Computed values

## Ba2ScNbO6 in P4/mmm
MACE-MPA-0 (machine-learned potential) results
mean atomic volume: 14.6 A^3/atom

## BaPbSn2O6 in P4/mmm, -1.6% uniaxial strain along [110]
PBEsol results
mean atomic volume: 13.7 A^3/atom

## SiSn in I-4m2
PBE results
mean atomic volume: 21.9 A^3/atom

## CaGa2Se4 (calcium selenogallate) in I-4
PBE results
mean atomic volume: 27.9 A^3/atom
expt.: CaGa2Se4 (Fddd): volume = 25.00 Å³/atom (diffraction)